Formula	Space group	System	observed	Theory	Remark	Result
2H-SnS2	P-3m1	+0.5% biaxial strain in the (0001) plane	unstrained SnS2 (CdI2 type (C6), P-3m1): smallest direct gap 2.88 eV (direct transition, optical absorption)	r2SCAN0	-	calculated E$_g$^dir 3.418 eV
omega-zirconium	-	-	-	EAM (force field)	without LO-TO splitting	highest-frequency Γ mode without LO–TO splitting 196 1/cm
rock-salt scandium arsenide	Fm$\bar{3}$m	(001) plane strained biaxially by -2.4%	-	r2SCAN meta-GGA	-	ρλ product along [001] 50.94 10⁻¹⁶ Ω m²; E(ε) − E(0) 18.14 meV per atom; average in-plane stress (tensile positive) -6.301 GPa
hexagonal Ga$_2$Nb	P6/mmm	-	-	MS2	-	average DOS within approximately ±0.2 eV of the Fermi level 0.518 states/eV per atom; average electron speed at the Fermi level 4.531 10⁵ m/s
cubic lithium oxide	Fm$\bar{3}$m	-	-	PET-MAD-S 1.6+D3(BJ) (machine-learned potential)	-	orientation-averaged phonon thermal conductivity at 300 K 33.57 W/m-K; average κ$_L$ at 300 K (isotopically pure) 35.67 W/m-K
tetragonal Al$_3$InSb$_2$As$_2$	P$\bar{4}$m2	-	-	DFT (PBEsol)	-	calculated E$_g$^dir 0.820 eV
tetragonal Hg$_2$Pd	P4/mmm	-	-	DFT (PBEsol)	without LO-TO splitting	highest-frequency Γ mode without LO–TO splitting 180 1/cm
fcc copper	-	(001) in-plane biaxial strain of +1.6%, no out-of-plane cell relaxation	unstrained Cu (Fm-3m): plasma energy 8.9 eV, plasma energy 9.3 eV (bulk, Drude parameter), plasma energy 8.8 eV (Drude fit to optical data)	r2SCAN meta-GGA	-	average DOS within approximately ±0.2 eV of the Fermi level 0.290 states/eV per atom; average electron speed at the Fermi level 11.33 10⁵ m/s; orientationally averaged unscreened plasma frequency 9.155 eV; Drude ħω_p (ab-plane component) 9.163 eV; c-axis unscreened plasma energy 9.139 eV; (ρλ)_avg over directions 6.710 10⁻¹⁶ Ω m²